compound  symmetry  system  method  remark  result  lab value
barium zirconium lead oxide (Ba2ZrPbO6)  P4/mmm  -  HSE06@PBE  -  calculated min. direct gap 1.841 eV  -
CdCaAsI  Pmm2  -  PBEsol  -  Hill shear modulus 3.82 GPa; polycrystalline Young's modulus (Hill) 10.90 GPa  -
TaRuCaSrO6  F-43m  -  r2SCAN  -  density of states N(E) averaged over approximately E_F ± 0.2 eV 0.281 states/eV per atom; electron spin polarization in an energy window around E_F -99.58 %; maximum site-projected spin moment 0.783 μB  -
TiReS2Se2  Pm  -  PBE+D3(BJ)  -  lattice parameter a 5.829 Å; lattice parameter b 3.175 Å; unit-cell edge length c 12.23 Å; ρ_calc 6.695 g/cc; average nearest-neighbor distance 2.432 Å; lattice parameter β (conventional cell) 91.16 °  -
gold copper germanide (AuCuGe2)  P-3m1  (10-10) plane strained biaxially by -1%  PBE  -  density of states N(E) averaged over approximately E_F ± 0.2 eV 0.348 states/eV per atom; mean carrier speed at the Fermi energy 9.972 10⁵ m/s; elastic strain energy 1.179 meV/atom; mean in-plane stress σ_∥ (positive = tensile) -1.037 GPa  -
LaScTa2O8  P2  -  SevenNet-l3i5 (machine-learned potential)  without LO-TO splitting  highest Γ-point phonon frequency 781 cm⁻¹  -
ordered Ga0.75In0.25P  R3m  -  LDA  -  mean atomic volume 21 Å³ per atom  -
ordered W0.5Mo0.5  Cmmm  +0.5% strain applied along the [001] axis  MACE-MPA-0 (machine-learned potential)  -  mean atomic volume 16 Å³ per atom  -
α-C2S  P-3m1  -  PBEsol  -  calculated band gap E_g 4.2 eV  -
Ti2GaAl  Pmm2  +3% uniaxial strain along [100], other dimensions held  LDA  -  density of states N(E) averaged over approximately E_F ± 0.4 eV 0.804 states/eV per atom; elastic strain energy 8.303 meV/atom; uniaxial normal stress (compression negative) 6.261 GPa  -
Zn6S5Te  Cm  -  PBE  -  shortest Zn nearest-neighbour distance 2.326 Å; first-shell Zn bond distance (max.) 2.606 Å  -
ReSSe  P-3m1  -  r²SCAN+rVV10  -  D(E_F) 0.619 states/eV per atom  -
strontium aluminum zirconium oxide (SrAl2ZrO6)  Imm2  at 6 GPa  PBEsol  -  electron effective mass 1.15 m0  -
Co  Fm-3m  -  PBE  -  net spin moment 1.7 μB/atom  saturation moment per atom 1.751 μB (fcc, extrapolated from measurements above the hcp-fcc transformation)
tin lead bromide (SnPbBr4)  P2/m  -  rVV10  -  reciprocal of the direction-averaged inverse hole effective mass 0.866 m0  -
ScGe2SbTe5  P3m1  (0001) plane strained biaxially by -1.2%  rev-vdW-DF2  -  perpendicular strain ε_⊥ along the (0001) normal 0.977 %  -
GeSi3C3Sn  P3m1  -  r2SCAN  doubtful: it includes the strain energy of another functional's geometry  E_f 0.4 eV/atom  -
ordered Al0.5Ga0.5N  P3m1  (11-20) plane strained biaxially by -2%  HSE06@PBE  -  calculated band gap E_g 4.4 eV  -
hafnium zirconium niobium silicide (Hf2ZrNbSi4)  Pmm2  -  r2SCAN  -  mean atomic volume 17 Å³ per atom  -
Ag2TaNbO6  R3  -  PBEsol  -  calculated band gap E_g 1.6 eV  -
ZrSnS4  -  sheet, on the lattice of ZrSnSe4  PBEsol  -  calculated band gap E_g 0.3 eV  -
ferroelectric orthorhombic zirconium oxide  -  +2.25% strain applied along the [001] axis  rigid-ion Morse (force field)  -  mean atomic volume 12 Å³ per atom  unstrained ZrO2 (Pca21): volume 11.28 Å³/atom (diffraction)
α-elemental tin  Fd-3m  -  LAK  -  mean atomic volume 38 Å³ per atom  volume 34.19 Å³/atom (diffraction)
KO3Cl phase II  R3m  -  LDA  -  calculated band gap E_g 5.0 eV  KO3Cl (P21/m): band gap 8.0 eV (reflection and photoemission yield spectra)